Simulation summary

crystal  space group  case  theory  cell volume per atom [Å^3/atom]  lab value
Mn2VReO6  P21/c, No. 14  -  DFT (r2SCAN)  10.3  -
Cs2Sn2Te3  I213  -  DFT (r2SCAN)  56.8  -
cesium auride (CsAu)  Fm-3m, No. 225  -  DFT-PBE  51.3  CsAu (Pm-3m): volume 38.60 Å³/atom (293 K, diffraction)
alpha-HgI2  P42/nmc  -  r²SCAN+D4  41.3  volume 39.46 Å³/atom (diffraction)
CePtSi  P-6m2  -  DFT (r2SCAN)  21.2  -
ZrPd2Zn  Fm-3m, No. 225  -  DFT (r2SCAN)  16.3  -
monoclinic zinc tungstate  -  -  DFT (r2SCAN)  10.9  volume 11.07 Å³/atom (293 K, diffraction)
lead scandium tantalate (Pb2ScTaO6)  R3, No. 146  -  r²SCAN+rVV10  13.4  -
LaCuP  P63/mmc, No. 194  -  DFT (r2SCAN)  20.0  -
LiSiON  Iba2, No. 45  -  DFT (r2SCAN)  9.9  -
thallium indium disulfide (TlInS2)  I4/mcm, No. 140  -  DFT-PBEsol  24.8  TlInS2 (P63/mmc): volume 23.43 Å³/atom (diffraction)
KNa4F5  I4/mmm, No. 139  -  r²SCAN+U  13.8  -
LiCoTiBr6  C2, No. 5  -  r²SCAN+U  27.0  -
Cs3PdPb5Te  P21/m  no spin  r²SCAN+rVV10  40.9  -
Tl3(BF4)F2  P-421m  -  DFT (r2SCAN)  19.8  -
(ClO2)BF4  Cc, No. 9  -  r²SCAN+rVV10  12.4  volume 14.11 Å³/atom (diffraction)